Simulation summary

When PrPd2Sn4 in Cmcm, orthorhombic is calculated with r²SCAN+rVV10, the V/N is 22.6 Å³/atom.
When Fe3Pd in Fm-3m, cubic is calculated with r²SCAN, the V/N is 12.9 Å³/atom. In experiments on Fe3Pd (Pm-3m), the volume is 13.91 Å³/atom (diffraction).
When Mn2CrI4Br2 in C2/m, monoclinic is calculated with r²SCAN, the V/N is 32.9 Å³/atom.
We ran r²SCAN on YMn4Ga4Al4 in I4/mmm, tetragonal and found that its V/N is 15.6 Å³/atom.
When TiNb2C3 in C2/m is calculated with r²SCAN, the V/N is 10.9 Å³/atom.
We ran GGA-PBEsol on Sc4Os7Ge6 in Im-3m, cubic and found that its V/N is 15.6 Å³/atom.
We ran r²SCAN on MgMn2Si2 in I4/mmm and found that its V/N is 15.0 Å³/atom.
When orthorhombic SnSe in Pnma, orthorhombic is calculated with r²SCAN+rVV10, the V/N is 27.2 Å³/atom. Measurements on SnSe (Fm-3m) find a volume of 27.27 Å³/atom (diffraction).
We ran r²SCAN on SrCaP2 in P-62m and found that its V/N is 26.3 Å³/atom.
When Ca2BiH in P4/nmm, tetragonal is calculated with HSE, the V/N is 23.9 Å³/atom.
We ran HSE06+D3 on Cu2SnTeSe2 in Cmc21, orthorhombic and found that its V/N is 24.0 Å³/atom.
When HfNb2Mo in Immm is calculated with r²SCAN, the V/N is 18.2 Å³/atom.
When RbN3 in P4/mmm, tetragonal is calculated with r²SCANh, the V/N is 19.5 Å³/atom.
When MnNiSi in P63/mmc is calculated with r²SCAN, the V/N is 11.9 Å³/atom.
We ran r²SCAN on BaAl2Sb2O7 in R32, rhombohedral and found that its V/N is 17.2 Å³/atom.
When SrIr2In2 in I4/mmm is calculated with r²SCAN+rVV10, the V/N is 22.2 Å³/atom.
We ran rev-vdW-DF2 on BiSbTe2 in P3m1, trigonal and found that its V/N is 34.3 Å³/atom.
We ran r²SCAN on Ca2Zr3O8 in C2/m, monoclinic and found that its V/N is 14.3 Å³/atom.
When ZnSiAs2 in P-4m2, tetragonal is calculated with r²SCAN+rVV10, the V/N is 21.2 Å³/atom.
When ordered AgInSe0.5S1.5 in C2, monoclinic is calculated with HSE, the V/N is 25.6 Å³/atom.
When CaY2Te3 in P-3m1 is calculated with r²SCAN+rVV10, the V/N is 29.8 Å³/atom.
When CeMnTeO6 in P-31c, trigonal is calculated with r²SCAN+U, the V/N is 13.1 Å³/atom.
When MgMoN2 in P63/mmc is calculated with rev-vdW-DF2, the V/N is 9.7 Å³/atom. Experiment gives it a volume of 9.68 Å³/atom (298 K, diffraction).
When Bi2Ge2Se5 in P-3m1, trigonal is calculated with r²SCAN+D4, the V/N is 26.4 Å³/atom.
When SiBrCl2 in C2/m, monoclinic is calculated with r²SCAN, the V/N is 33.4 Å³/atom.
When GaS in R-3m, rhombohedral is calculated with r²SCAN+rVV10, the V/N is 21.6 Å³/atom. Experimentally, GaS (P63/mmc) has a volume of 21.57 Å³/atom (diffraction).
We ran r²SCAN on Zn3Al2Te6 in R3, rhombohedral and found that its V/N is 30.4 Å³/atom.
When NaNbSe2 in P63/mmc, hexagonal is calculated with r²SCAN+rVV10, the V/N is 20.1 Å³/atom. In the lab, it shows a volume of 20.10 Å³/atom (diffraction).
When δ-Ni2Al3 is calculated with r²SCAN, the V/N is 13.5 Å³/atom.
When LaScTeO6 in P312, trigonal is calculated with r²SCAN, the V/N is 14.1 Å³/atom.
When Ca2GeO4 in P21/c, monoclinic is calculated with r²SCAN, the V/N is 13.1 Å³/atom. In the lab, Ca2GeO4 (Pnma) shows a volume of 14.46 Å³/atom (295 K, diffraction).
We ran r²SCAN on CuSc5S8 in F-43m, cubic and found that its V/N is 21.1 Å³/atom.